[r2SCAN+rVV10] Cd3AsIBr2 in Pm: electric field gradient Vzz at As = -2.99 ×10²¹ V/m², (Vxx − Vyy)/Vzz at the As site = 0.44, As NQCC (absolute value) = 22.5 MHz, highest NQR transition frequency for As = 11.6 MHz, electric field gradient Vzz at I = -41.9 ×10²¹ V/m², (Vxx − Vyy)/Vzz at the I site = 0.12
[r2SCAN shifted to the HSE06 gap] orthorhombic LaCmS3 in No. 62: refractive index at 589 nm for light polarized along a = 2.89, b-axis refractive index at 589 nm = 2.91, refractive index n in the crystallographic c direction at λ = 589 nm = 2.94
[r2SCAN] rhombohedral SrNi2IrGa4 in No. 166: CIELAB lightness L* = 76, redness (a*) = 3, CIELAB b* = 7, C* value in CIELAB color space = 8
[HSE06] Ge2VO6 in P21/c: calculated min. direct gap = 2.66 eV
[r2SCAN] monoclinic BaMg11Pd in No. 12: Mg–Pd nearest-neighbor distance = 2.79 angstrom, dNN(Mg–Mg) = 2.86 angstrom, Ba–Mg nearest-neighbor distance = 3.67 angstrom
[r2SCAN+U+rVV10] orthorhombic cesium chromium triiodide in No. 60: Cr–I nearest-neighbor distance = 2.78 angstrom, Cs–I nearest-neighbor distance = 3.95 angstrom
[r2SCAN] triclinic Ni2RuSe4 in No. 2: ε1 at 633 nm = 0.73, imaginary dielectric function ε2(633 nm) = 20
[HSE06] monoclinic YFeF5 in No. 15: calculated bandgap = 4.35 eV
[r2SCAN] monoclinic InGa4Sn2 in No. 15: N(EF) = 0.28 per eV per atom
[r2SCAN] Ti3Al5 in P4/mmm: free-carrier plasma frequency = 2.76 eV, rms electron group velocity at EF = 2.73 ×10⁵ m/s, resistivity–mean free path product (ρλ) = 19.6 ×10⁻¹⁶ Ω m², minimum plasma frequency = 2.28 eV, largest principal plasma frequency = 2.97 eV, electrical resistivity times electron mean free path (ρ·λ) for transport along the best axis = 17.3 ×10⁻¹⁶ Ω m²
[r2SCAN] tetragonal Y5CSe4 in No. 87: 4d-projected local density of states at the Fermi level per eV per yttrium atom = 0.75, 2p-projected local density of states at the Fermi level per eV per carbon atom = 0.071, 4p-projected local density of states at the Fermi level per eV per selenium atom = 0.068
[r2SCAN+rVV10] tetragonal Rb4RhTeCl12 in No. 123: N(EF) including spin-orbit coupling = 0.44 per eV per atom
[r2SCAN+rVV10] trigonal Rb3Mg2CdCl9 in No. 164: electron DOS mass mde = 0.39 m_0, 300 K effective density of conduction-band states NC = 6.2e+18 cm⁻³, E_CB2 − E_CB1 = 2.25 eV, hole effective mass mh* = 1.9 m_0, density-of-states mass md* for holes = 7.4 m_0, hole effective density of states (Nv) at 300 K = 5e+20 cm⁻³
[r2SCAN] tetragonal Y4MgIn3 in No. 139: stiffness coefficient c11 = 117 GPa, stiffness coefficient c12 = 5.7 GPa, stiffness coefficient c13 = 52.0 GPa, stiffness coefficient c33 = 70.8 GPa, stiffness coefficient c44 = 55.1 GPa, stiffness coefficient c66 = 11.6 GPa
[r2SCAN] tetragonal Mg5Ga2Bi in No. 140: wavelength of the dip in reflectivity = 670 nm, minimum reflectance of the dip = 60 %
[r2SCAN] La8RhGe5 in I-4: 5d-projected local density of states at the Fermi level per eV per lanthanum atom = 0.48, 4f-projected local density of states at the Fermi level per eV per lanthanum atom = 0.038, 4d-projected local density of states at the Fermi level per eV per rhodium atom = 0.074, 4s-projected local density of states at the Fermi level per eV per germanium atom = 0.006, 4p-projected local density of states at the Fermi level per eV per germanium atom = 0.15
[r2SCAN+rVV10] triclinic C3H4N8O4 in No. 2: V/N = 10.3 Å³ per atom [observed: volume 10.85 Å³/atom (293 K, diffraction)]
[r2SCAN] La2ScInO6 in P21/c: energy spacing of the two uppermost valence bands = 0.06 eV
[r2SCAN] monoclinic IrZn4Ga in No. 15: formation enthalpy = -0.17 eV atom⁻¹
[r2SCAN+rVV10] trigonal Y2S in No. 164: V/N = 25.8 Å³ per atom
[r2SCAN+rVV10] triclinic Au(O2)F4 in No. 2: Au atomic magnetic moment μ(Au) = -0.05 Bohr magnetons, O atomic magnetic moment μ(O) = 0.33 Bohr magnetons
[r2SCAN+rVV10] monoclinic ZrBi2 in No. 12: optical absorption per unit volume of a small spherical particle in water between 400 and 700 nm = 11 μm²/μm³, optical absorption per unit volume of a small spherical particle in water between 700 and 1350 nm = 4.9 μm²/μm³
[r2SCAN] tetragonal BaPt2Al9 in No. 141: spectral width of the hyperbolic regime = 0.00 eV, mean interband ε″ (800–2500 nm) = 54
[r2SCAN] tetragonal V2NiSi in No. 123: maximum ρλ over the transport axes = 24.9 ×10⁻¹⁶ Ω m²